## Ba6GaBiSb (P-6)
vdW-DF results
remark: doubtful: it includes the strain energy of another functional's geometry
energy of formation: -0.78 eV per atom

## HfTi4C4P (#139)
DFT-PBEsol results
energy of formation: -0.71 eV per atom

## TaV3Ni4 (#25)
DFT-r2SCAN results
energy of formation: -0.17 eV per atom

## Fe2Sn (#164)
RPA@PBEsol results
remark: doubtful: it includes the strain energy of another functional's geometry
energy of formation: 0.13 eV per atom

## Mg2ZnAl (#38)
DFT-PBEsol results
energy of formation: -0.03 eV per atom

## V2CoNi2Si4 (#156)
DFT-PBEsol results
energy of formation: -0.26 eV per atom

## CaPt2GaPb (#129)
SCAN results
energy of formation: -0.73 eV per atom

## tetragonal LiLuF4
DFT-PBEsol results
energy of formation: -3.72 eV per atom

## Y2Ag5Si2 (P4/mmm)
r²SCAN+rVV10 results
energy of formation: -0.23 eV per atom

## GeCSi6 (#35)
OFR2 results
remark: doubtful: it includes the strain energy of another functional's geometry
energy of formation: 0.27 eV per atom

## W3MoO12 (#107)
SCAN results
remark: doubtful: it includes the strain energy of another functional's geometry
energy of formation: -2.22 eV per atom

## VNb2Cr2N5 (#44)
DFT-r2SCAN results
remark: doubtful: it includes the strain energy of another functional's geometry
energy of formation: -1.01 eV per atom

## HfZrCr4 (P-3m1)
DFT-r2SCAN results
energy of formation: 0.15 eV per atom

## Tl2HCl (#123)
DFT-PBEsol results
energy of formation: -0.16 eV per atom

## V2WC2 (Cmc21)
MS-B86bl results
remark: doubtful: it includes the strain energy of another functional's geometry
energy of formation: -0.34 eV per atom

## Mg5RhZn (#123)
DFT (LDA) results
energy of formation: -0.16 eV per atom

## NbMoCu2Al4 (#21)
MACE-MPA-0 (machine-learned potential) results
energy of formation: -0.22 eV per atom

## TiWAl6 (#12)
DFT-r2SCAN results
energy of formation: -0.33 eV per atom

## rock salt InAs
DFT-PBEsol results
energy of formation: -0.07 eV per atom
experimental value: InAs (F-43m): formation enthalpy -58.6 kJ/mol (298 K)

## GaAlO3 (#62)
MACE-MPA-0 (machine-learned potential) results
energy of formation: -2.49 eV per atom

## V5W3Pd4 (#107), ordering with I4mm symmetry, 50% of pairs unlike
r²SCAN+SOC results
remark: doubtful: it includes the strain energy of another functional's geometry
energy of formation: -0.04 eV per atom

## PbGeO3 (#59)
r²SCAN+rVV10 results
energy of formation: -1.41 eV per atom

## Mg5PrY2 (#139)
PET-OMat-S (machine-learned potential) results
energy of formation: -0.10 eV per atom

## LiScPb2O6 (#146)
DFT-HSE06 results
energy of formation: -1.72 eV per atom

## Fe5Co4Pt (P4/mmm)
DFT-PBEsol results
energy of formation: -0.04 eV per atom

## LaNiRhSn2 (#129)
MS1 results
remark: doubtful: it includes the strain energy of another functional's geometry
energy of formation: -0.76 eV per atom

## MoW3Se7Te (P3m1)
SevenNet-0 (machine-learned potential) results
remark: doubtful: it includes the strain energy of another functional's geometry
energy of formation: -0.58 eV per atom

## YRu2GeP (#107)
vdW-DF2 results
remark: doubtful: it includes the strain energy of another functional's geometry
energy of formation: -0.61 eV per atom

## Ta8Co (#139)
SevenNet-l3i5 (machine-learned potential) results
energy of formation: -0.02 eV per atom

## Ag2Cu3 (#166)
PET-OMat-S (machine-learned potential) results
energy of formation: 0.10 eV per atom

## Ni4AuIn (#12)
DFT-r2SCAN results
energy of formation: 0.02 eV per atom

## SrHfO3 (#63)
DFT-PBEsol results
energy of formation: -3.51 eV per atom
experimental value: SrHfO3 (Pnma): formation enthalpy -1784 kJ/mol (298 K, Kubaschewski's thermochemical tables)